Formula; Space group; System; Method; Remark; Volume [Å³ per atom]; lab value
Hf2NiAl3; R-3m, no. 166; -; LAK; -; 16.4; -
TiPtS2Se2; P-3m1; -; r2SCAN+D3(BJ); -; 20.3; -
Pt3Au6Zn2Hg; Cmm2, no. 35; -; HISS; -; 16.5; -
ecandrewsite (zinc metatitanate); -; +1.5% uniaxial strain along [0001]; PBEsol; -; 10.3; -
Na2CdPbO4; I-42m, no. 121; -; LDA; -; 16.1; -
Mg2NiN2; Fmmm, no. 69; -; HSE06; -; 11.5; -
NbWB2; Amm2; -; r2SCAN; -; 10.8; -
PdNi2Ga; P4/mmm, no. 123; -1.6% biaxial strain in the (110) plane; AM05; -; 11.9; -
CrCu3Te4; P-43m; -; HSE06; -; 26.8; -
ordered Cd0.75Hg0.25S0.5Se0.5; Pmm2, no. 25; -; HSEsol+SOC; -; 26.2; -
PbAt2; P6_3mc, no. 186; -1.2% uniaxial strain along [11-20]; r2SCAN+rVV10; -; 44.3; -
Mg3Cu4S5Se2; R3m, no. 160; -; MACE-MPA-0 (machine-learned potential); -; 21.2; -
BaZn2P2; P-3m1, no. 164; -; PET-OMat-S (machine-learned potential); -; 22.7; BaZn2P2 (I4/mmm): volume = 21.37 Å³/atom (diffraction)
Ba2SrRuO6; I4/m, no. 87; -0.5% biaxial strain in the (001) plane; HSE06; not the ground state; 15.3; -
Cd2HgS2Te; P3m1, no. 156; -; r2SCAN; -; 28.6; -
Al2Se3; Imm2; -; PET-OMAD-S (machine-learned potential); -; 24.5; Al2Se3 (Cc): volume = 24.63 Å³/atom (diffraction)
Li2TiN2; P-3m1; +1.2% uniaxial strain along [1-100]; rev-vdW-DF2; -; 9.0; -
AgSn2Te3; Immm, no. 71; +2% uniaxial strain along [010]; HSE06; -; 29.3; -
IrZn6; Fm-3m, no. 225; -; AM05; -; 14.8; -
Al2Si2O7; C2/m; -; SevenNet-0 (machine-learned potential); -; 10.1; -
IrRh3; P4/mmm, no. 123; -; LDA; -; 13.4; -
CaLa2TiO6; C2/m, no. 12; -; HSE06; -; 13.5; -
ordered ZnS0.4Se0.4Te0.2; R3m, no. 160; +1.5% biaxial strain in the (10-10) plane; PBEsol; -; 22.5; -
BaLaCu2Sb2; P-3m1; -; WC; -; 26.1; -